MoWN2 (molybdenum tungsten nitride) in #187 | r²SCAN+SOC | volume 11.7 Å³ per atom
smithsonite (ZnCO3) in R-3c, -3% biaxial strain in the (11-20) plane | PET-MAD-S 1.6 (machine-learned potential) | volume 9.0 Å³ per atom [observed: unstrained ZnCO3 (R-3c): volume 9.39 Å³/atom (diffraction)]
LiO (lithium oxide) in #12 | DFT-r2SCAN | volume 8.8 Å³ per atom [observed: LiO (P63/mmc): volume 8.47 Å³/atom (diffraction)]
KSrRhF6 (potassium strontium rhodium fluoride) in #149, +1.5% biaxial strain in the (11-20) plane | SevenNet-l3i5 (machine-learned potential) | volume 17.4 Å³ per atom
RhZr in Pm-3m | DFT-HSE06 | volume 17.5 Å³ per atom [observed: volume 17.89 Å³/atom (diffraction)]
Sr-Ag-Bi compound SrAgBi in #109, at 4 GPa | SCAN+rVV10 | volume 28.3 Å³ per atom [observed: SrAgBi (P63/mmc) at ambient pressure: volume 29.10 Å³/atom (diffraction)]
Pt-Ir-Cu compound PtIr2Cu3 in #187 | DFT-r2SCAN | volume 13.3 Å³ per atom
YLaSi2 in Pmc21 | MACE-MPA-0 (machine-learned potential) | volume 23.6 Å³ per atom
CdZn3W4O16 (cadmium zinc tungsten oxide) in #3, -1% biaxial strain in the (100) plane | DFT-PBEsol | volume 11.2 Å³ per atom
V-Ru-Ir-Ga compound VRuIrGa in #216, at 1.5 GPa | r²SCAN+rVV10 | volume 13.5 Å³ per atom
SrPdAuGe2 in F222 | GAM | volume 22.1 Å³ per atom
RbKNa2Se2 in P4mm | PBEsol+D3(BJ)-ATM | volume 27.7 Å³ per atom
gamma-InSe, -1.5% uniaxial strain along [1-100] | PBEsol+D3 | volume 28.3 Å³ per atom
Ba-Ir-Ni-Ga compound BaIrNiGa in #160 | DFT (LDA) | volume 21.1 Å³ per atom
Cd6Ga2N in Fm-3m | PET-OMAD-S (machine-learned potential) | volume 19.2 Å³ per atom
BiSbTe3 in #10, at 0.5 GPa | r²SCAN+D3(BJ) | volume 33.4 Å³ per atom
Pb6Se4S in #5 | DFT-PBEsol | volume 28.9 Å³ per atom
rocksalt SnTe, +1% biaxial strain in the (111) plane | DFT-PBEsol | volume 31.1 Å³ per atom [observed: unstrained SnTe (Fm-3m): volume 31.55 Å³/atom (diffraction)]
CaCu2Zn2B (calcium copper zinc boride) in #123 | PET-OMat-S (machine-learned potential) | volume 15.4 Å³ per atom
HgTe (mercury telluride) in #216, at 1 GPa | DFT-HSE06 | volume 34.6 Å³ per atom [observed: HgTe (F-43m) at ambient pressure: volume 33.85 Å³/atom (diffraction)]
Co4SbAs3S4 in #1 | DFT (LDA) | volume 14.2 Å³ per atom
Ru-Ir-Ni-Al compound RuIrNiAl3 in #99 | DFT-r2SCAN | volume 12.8 Å³ per atom
Cs2ScLuS4 (cesium scandium lutetium sulfide) in #164 | DFT-PBEsol | volume 25.7 Å³ per atom
Na2Be2AsP in #12 | SCAN | volume 17.7 Å³ per atom